DFT results

r2SCAN-L run on TiAl2Pt (space group P4/mmm) (remark: doubtful: it includes the strain energy of another functional's geometry) finished: heat of formation = -0.77 eV atom⁻¹
PET-OMat-S (machine-learned potential) run on GaB2As3 (space group P63mc), +1% biaxial strain in the (0001) plane, other dimensions held finished: strain energy per atom = 2.198 meV/atom, average in-plane normal stress (+ tensile, − compressive) = 2.059 GPa
MACE-MPA-0 (machine-learned potential) run on In2Ge2Te7 (space group C2/m) finished: cell volume per atom = 38.4 Å^3/atom
DFT (r2SCAN) run on Cs4Hg2AsSb (space group Amm2), on the lattice of Cs4Au2AsSb finished: mean nearest-neighbour distance = 3.146 Å, mean distance d_avg of the 2 nearest atoms from the Hg site = 2.719 Å
DFT (LDA) run on BN (space group F-43m) finished: static k value = 6.7; vs experiment: static permittivity 7.1 (300 K, infrared reflectivity)
rVV10 run on C8H8O2S2 (space group P-1) finished: heat of formation = -0.25 eV atom⁻¹
HSE03 run on CmSe2 (space group Fm-3m) finished: largest local magnetic moment (spin contribution) = 6.702 μB
hybrid DFT (HSE06) run on α-Mg2C3 finished: computed Eg = 2.45 eV